{"compound": "Sb2Ga2SSe5", "space_group": "Cm", "system": "-0.75% uniaxial strain parallel to [001]", "method": "HSE06+D3", "lattice parameter along the a axis [Å]": 20.00, "b-axis lattice constant [Å]": 3.729, "cell length c [Å]": 6.833, "mass density [g/cc]": 5.510, "average nearest-neighbor distance [Å]": 2.576, "minimum first-shell distance around Ga [Å]": 2.457}
{"compound": "UPd5Al2", "space_group": "I4/mmm", "system": "+1.5% biaxial strain parallel to (110)", "method": "DFT-PBEsol", "lattice parameter along the a axis [Å]": 4.125, "cell length c [Å]": 14.90, "mass density [g/cc]": 10.80, "average nearest-neighbor distance [Å]": 2.654, "minimum first-shell distance around Pd [Å]": 2.581, "d_max from Pd to its first coordination shell [Å]": 3.206}
{"compound": "Ca4TeSF4", "space_group": "Cmmm", "method": "DFT (r2SCAN)", "lattice parameter along the a axis [Å]": 5.432, "b-axis lattice constant [Å]": 12.32, "cell length c [Å]": 5.434, "mass density [g/cc]": 3.616, "average nearest-neighbor distance [Å]": 2.509, "minimum first-shell distance around Ca [Å]": 2.325}
{"compound": "TiMo3Se6Te2", "space_group": "Imm2", "system": "at 2 GPa", "method": "r²SCAN+D3(BJ)", "lattice parameter along the a axis [Å]": 3.369, "b-axis lattice constant [Å]": 25.54, "cell length c [Å]": 5.876, "mass density [g/cc]": 6.993, "average nearest-neighbor distance [Å]": 2.552, "minimum first-shell distance around Ti [Å]": 2.524}
{"compound": "indium monoselenide", "space_group": "C2/m", "system": "-1.5% biaxial strain parallel to (100)", "method": "HSE06+D3", "lattice parameter along the a axis [Å]": 11.60, "b-axis lattice constant [Å]": 4.012, "cell length c [Å]": 5.030, "mass density [g/cc]": 5.856, "average nearest-neighbor distance [Å]": 2.656, "minimum first-shell distance around Se [Å]": 2.656, "experiment": "unstrained InSe (phase not stated): density 5.55 g/cm³"}
{"compound": "CrVZrN3", "space_group": "P3m1", "system": "+0.75% biaxial strain parallel to (0001)", "method": "DFT-PBEsol", "lattice parameter along the a axis [Å]": 3.062, "cell length c [Å]": 7.121, "mass density [g/cc]": 6.784, "average nearest-neighbor distance [Å]": 2.094, "minimum first-shell distance around V [Å]": 2.068, "d_max from V to its first coordination shell [Å]": 2.124}
{"compound": "Zr3O", "space_group": "R-3c", "method": "DFT (r2SCAN)", "lattice parameter along the a axis [Å]": 5.657, "cell length c [Å]": 15.58, "mass density [g/cc]": 6.684, "average nearest-neighbor distance [Å]": 2.270, "minimum first-shell distance around O [Å]": 2.270, "d_max from O to its first coordination shell [Å]": 2.270, "experiment": "a = 5.63, c = 15.592 Å (diffraction)"}
{"compound": "Sc2AuGa3", "space_group": "P3m1", "method": "DFT-PBEsol", "lattice parameter along the a axis [Å]": 4.312, "cell length c [Å]": 6.652, "mass density [g/cc]": 7.691, "average nearest-neighbor distance [Å]": 2.647}
{"compound": "WNi2Si3", "space_group": "Pmc21", "system": "+1.5% biaxial strain parallel to (100)", "method": "DFT (r2SCAN)", "lattice parameter along the a axis [Å]": 3.385, "b-axis lattice constant [Å]": 8.772, "cell length c [Å]": 5.260, "mass density [g/cc]": 8.196, "average nearest-neighbor distance [Å]": 2.313, "minimum first-shell distance around W [Å]": 2.498}
{"compound": "Zr3TiAs4", "space_group": "P3m1", "system": "at 2.5 GPa", "method": "DFT (r2SCAN)", "lattice parameter along the a axis [Å]": 3.760, "cell length c [Å]": 12.62, "mass density [g/cc]": 6.679, "average nearest-neighbor distance [Å]": 2.641, "minimum first-shell distance around As [Å]": 2.532, "d_max from As to its first coordination shell [Å]": 2.771}
{"compound": "NbPt3S3Se5", "space_group": "P3m1", "system": "+2.25% uniaxial strain parallel to [0001]", "method": "r²SCAN+D3(BJ)", "lattice parameter along the a axis [Å]": 3.590, "cell length c [Å]": 22.68, "mass density [g/cc]": 7.670, "average nearest-neighbor distance [Å]": 2.479, "minimum first-shell distance around S [Å]": 2.409, "d_max from S to its first coordination shell [Å]": 2.410}
{"compound": "Sn2Si2CGe3", "space_group": "Cmm2", "method": "DFT (r2SCAN)", "lattice parameter along the a axis [Å]": 7.698, "b-axis lattice constant [Å]": 7.891, "cell length c [Å]": 5.603, "mass density [g/cc]": 5.108, "average nearest-neighbor distance [Å]": 2.234, "minimum first-shell distance around Sn [Å]": 2.311}
{"compound": "V3Te2Se4", "space_group": "Cm", "system": "+2% uniaxial strain parallel to [010]", "method": "r²SCAN+D3(BJ)", "lattice parameter along the a axis [Å]": 13.66, "b-axis lattice constant [Å]": 3.465, "cell length c [Å]": 8.739, "mass density [g/cc]": 6.232, "average nearest-neighbor distance [Å]": 2.476, "minimum first-shell distance around Te [Å]": 2.545}
{"compound": "TiTaNiCu2", "space_group": "P4/nmm", "system": "-2.4% biaxial strain parallel to (110)", "method": "DFT (r2SCAN)", "lattice parameter along the a axis [Å]": 3.121, "cell length c [Å]": 13.62, "mass density [g/cc]": 10.39, "average nearest-neighbor distance [Å]": 2.483, "minimum first-shell distance around Ni [Å]": 2.436, "d_max from Ni to its first coordination shell [Å]": 2.628}
{"compound": "Ir2Co3PtAl2", "space_group": "Pmmm", "system": "-1% biaxial strain parallel to (001)", "method": "DFT (r2SCAN)", "lattice parameter along the a axis [Å]": 3.671, "b-axis lattice constant [Å]": 3.673, "cell length c [Å]": 7.741, "mass density [g/cc]": 12.89, "average nearest-neighbor distance [Å]": 2.597, "minimum first-shell distance around Ir [Å]": 2.597}
{"compound": "L12 TiCo3", "system": "+1.5% uniaxial strain parallel to [111]", "method": "DFT-PBEsol", "lattice parameter along the a axis [Å]": 3.560, "mass density [g/cc]": 8.273, "average nearest-neighbor distance [Å]": 2.503, "minimum first-shell distance around Ti [Å]": 2.503, "d_max from Ti to its first coordination shell [Å]": 2.531, "mean transverse normal strain [%]": -0.206, "experiment": "unstrained TiCo3 (cubic, Pm-3m): a = 3.613 Å"}